Simulation summary

germanium monosulfide (GeS) in Amm2, substitutional antimony on the germanium site (SbGe) (4-fold site), sublattice concentration 1/12 by rVV10 => substitution energy E_sub 0.5 eV
ScCuIn (11-20) in P6_3/mmc, 6.7 Å thick film by HISS => WF 4.4 eV
Cu2GeSeTe2 (100) in Imm2, 4.2 Å thick film by DFT (PBEsol) => CBM depth below vacuum 4.1 eV
SrAcFeO4 in I4mm, neutral iron-site vacancy (VFe), 35-atom simulation cell by r2SCAN meta-GGA => average nearest-neighbor outward relaxation at the defect site 0.176 Å, largest host-atom relaxation distance 0.228 Å
NdTeCl in P4/nmm by SCAN+rVV10 => largest on-site spin moment 2.728 μ_B
cesium silver iron chloride (Cs2AgFeCl6) in Fm-3m, (110) facet, 14.3 Å thick film by HSEsol (remark: not the ground state) => largest on-site spin moment 4.075 μ_B
HfV6Ga6 in Immm by r2SCAN meta-GGA => a-axis length 5.101 Å, b lattice parameter 8.780 Å, lattice parameter c 8.868 Å
FeCoPt4Ni2 (100) in I4/mmm, 5.7 Å thick film by HSE12s => near-Fermi-level density of states (DOS, window half-width ≈ 0.2 eV) 0.282 states/eV per atom, spin polarisation near the Fermi level -21.15 %, largest on-site spin moment 3.644 μ_B
K2HOBr (100) in P2_1/m, 19.0 Å thick film by PBEsol+D3 => CBM depth below vacuum 1.2 eV
ScPd6Sb in P4/mmm, neutral interstitial oxygen (O_i), 32-atom simulation cell by HSE06 hybrid DFT => near-Fermi-level density of states (DOS, window half-width ≈ 0.4 eV) 0.292 states/eV per atom
ScHfCu, (100) slab, ~8 Å thick, outermost Cu replaced by Au by MGGAC => near-Fermi-level density of states (DOS, window half-width ≈ 0.2 eV) 0.669 states/eV per atom, spin polarisation near the Fermi level 10.56 %, largest on-site spin moment 0.350 μ_B
hexagonal barium bromide (10-10), 7.3 Å thick film by HSE06 hybrid DFT => computed band gap 5.8 eV
YbIn3, (111) slab, ~8 Å thick, outermost In replaced by Pb by LDA+SOC (remark: doubtful) => WF 4.0 eV
chalcopyrite cadmium germanium arsenide, substitutional carbon on the germanium site (CGe), sublattice concentration 1/8 by DFT (PBEsol) => computed ε(lowest unoccupied) − ε(highest occupied) 0.033 eV
tetragonal BaTiO3 in P4mm by vdW-DF3-opt1 => volume 13 A^3/atom [experimental value: volume 12.86 Å³/atom (diffraction)]
L21 TiCo2Al by MS0 => near-Fermi-level density of states (DOS, window half-width ≈ 0.4 eV) 0.332 states/eV per atom, spin polarisation near the Fermi level 84.28 %, largest on-site spin moment 0.844 μ_B [experimental value: ordered moment 0.35 μB (for Co)]